{"formula": "Ti2HgO2", "sg": "P4mm", "xc": "MACE-MPA-0 (machine-learned potential)", "remark": "without LO-TO splitting", "top optical phonon [cm⁻¹]": 493}
{"formula": "CdCl2-type NiCl2", "sg": "R-3m", "xc": "DFT-LDA", "remark": "without LO-TO splitting", "top optical phonon [cm⁻¹]": 281}
{"formula": "Li2PbNb2O7", "sg": "I4/mmm", "xc": "DFT (PBE)", "remark": "without LO-TO splitting", "top optical phonon [cm⁻¹]": 763}
{"formula": "MgBeSe4", "sg": "P21/c", "xc": "PET-OMAD-S (machine-learned potential)", "remark": "without LO-TO splitting", "top optical phonon [cm⁻¹]": 333}
{"formula": "Tl4SnS4", "sg": "P-43m", "xc": "DFT-LDA", "remark": "without LO-TO splitting", "top optical phonon [cm⁻¹]": 325}
{"formula": "strontium titanate", "sg": "P4mm", "case": "+1.6% biaxial strain in the (001) plane", "xc": "DFT (PBE)", "remark": "doubtful: the cell's symmetry or starting geometry may have kept it from a lower structure; without LO-TO splitting", "top optical phonon [cm⁻¹]": 515, "measured": "unstrained SrTiO3 (cubic perovskite, Pm-3m): highest zone-centre phonon = 546.1 cm⁻¹ (single crystal, 300 K, FTIR reflectivity)"}
{"formula": "AuGaTe2", "sg": "R3m", "xc": "PET-OMat-S (machine-learned potential)", "remark": "without LO-TO splitting", "top optical phonon [cm⁻¹]": 192}
{"formula": "SnSSe", "case": "sheet, +3% biaxial strain in its plane", "xc": "DFT (PBEsol)", "remark": "without LO-TO splitting", "top optical phonon [cm⁻¹]": 306}
{"formula": "Ga2B2N3P", "sg": "Amm2", "xc": "PET-OMAD-S (machine-learned potential)", "remark": "without LO-TO splitting", "top optical phonon [cm⁻¹]": 911}
{"formula": "GeSn5N8", "sg": "F-43m", "xc": "DFT (PBEsol)", "remark": "without LO-TO splitting", "top optical phonon [cm⁻¹]": 761}
{"formula": "CuAlTi2O6", "sg": "R3", "case": "-2.25% biaxial strain in the (0001) plane", "xc": "r2SCAN meta-GGA", "remark": "without LO-TO splitting", "top optical phonon [cm⁻¹]": 759}
{"formula": "LiHgB2C2", "sg": "P-3m1", "xc": "PET-OMat-S (machine-learned potential)", "remark": "without LO-TO splitting", "top optical phonon [cm⁻¹]": 780}
{"formula": "Ge5C3", "sg": "P-43m", "case": "+2% uniaxial strain along [001], other dimensions held", "xc": "GFN1-xTB (tight binding)", "remark": "without LO-TO splitting", "top optical phonon [cm⁻¹]": 498}
{"formula": "L12-ordered Au3Cu", "case": "+1.5% biaxial strain in the (001) plane", "xc": "EAM (force field)", "remark": "without LO-TO splitting", "top optical phonon [cm⁻¹]": 155}
{"formula": "Ga2SeS", "case": "two-dimensional (2D) nanosheet, +4.5% biaxial strain in its plane", "xc": "DFT (PBEsol)", "remark": "without LO-TO splitting", "top optical phonon [cm⁻¹]": 315}
{"formula": "TaMo", "sg": "Cmmm", "case": "+2.25% biaxial strain in the (100) plane, other dimensions held", "xc": "DFT (PBE)", "remark": "without LO-TO splitting", "top optical phonon [cm⁻¹]": 191}
{"formula": "SnPtS4", "sg": "C2/m", "xc": "PET-OMat-S+D3(BJ) (machine-learned potential)", "remark": "without LO-TO splitting", "top optical phonon [cm⁻¹]": 350}
{"formula": "Li2HfTa", "sg": "Pmm2", "xc": "SevenNet-l3i5 (machine-learned potential)", "remark": "without LO-TO splitting", "top optical phonon [cm⁻¹]": 425}
{"formula": "NiCu7", "sg": "Cmmm", "xc": "MACE-MPA-0 (machine-learned potential)", "remark": "without LO-TO splitting", "top optical phonon [cm⁻¹]": 245}
{"formula": "B3SbP4", "sg": "P-4m2", "xc": "MACE-MPA-0 (machine-learned potential)", "remark": "without LO-TO splitting", "top optical phonon [cm⁻¹]": 556}
{"formula": "β-Ge3N4", "sg": "P63/m", "xc": "DFT (PBEsol)", "remark": "without LO-TO splitting", "top optical phonon [cm⁻¹]": 890, "measured": "Ge3N4 (Fd-3m): highest zone-centre phonon = 854 cm⁻¹ (polycrystal, Raman)"}
{"formula": "CaF2-type cobalt disilicide", "xc": "PET-OMat-S (machine-learned potential)", "remark": "without LO-TO splitting", "top optical phonon [cm⁻¹]": 342}
{"formula": "Na2TaNbO6", "sg": "R3", "xc": "SevenNet-0 (machine-learned potential)", "remark": "without LO-TO splitting", "top optical phonon [cm⁻¹]": 899}
{"formula": "AlPNAs", "sg": "P-6m2", "xc": "vdW-DF-cx", "remark": "without LO-TO splitting", "top optical phonon [cm⁻¹]": 462}
{"formula": "In4P2AsSb", "sg": "P-4m2", "case": "at 8 GPa", "xc": "PBE+D4", "remark": "without LO-TO splitting", "top optical phonon [cm⁻¹]": 347}
{"formula": "MnPtAgPb", "sg": "F-43m", "xc": "MACE-MPA-0 (machine-learned potential)", "remark": "without LO-TO splitting", "top optical phonon [cm⁻¹]": 131}
{"formula": "W2ReS6O3", "sg": "Cmmm", "xc": "PET-OMat-S (machine-learned potential)", "remark": "without LO-TO splitting", "top optical phonon [cm⁻¹]": 629}
{"formula": "ThSb2", "sg": "P4/nmm", "case": "+0.75% biaxial strain in the (110) plane", "xc": "PET-OMat-S (machine-learned potential)", "remark": "without LO-TO splitting", "top optical phonon [cm⁻¹]": 136}
{"formula": "AlSc3O6", "sg": "Cm", "xc": "DFT (PBEsol)", "remark": "without LO-TO splitting", "top optical phonon [cm⁻¹]": 720}
{"formula": "LiAg2Ge", "sg": "Fm-3m", "xc": "DFT (PBE)", "remark": "without LO-TO splitting", "top optical phonon [cm⁻¹]": 298}
{"formula": "WMoO6", "sg": "P4mm", "case": "at 3 GPa", "xc": "DFT (PBE)", "remark": "without LO-TO splitting", "top optical phonon [cm⁻¹]": 1005}
{"formula": "Mo2Al", "sg": "Fm-3m", "xc": "EAM (force field)", "remark": "without LO-TO splitting", "top optical phonon [cm⁻¹]": 281}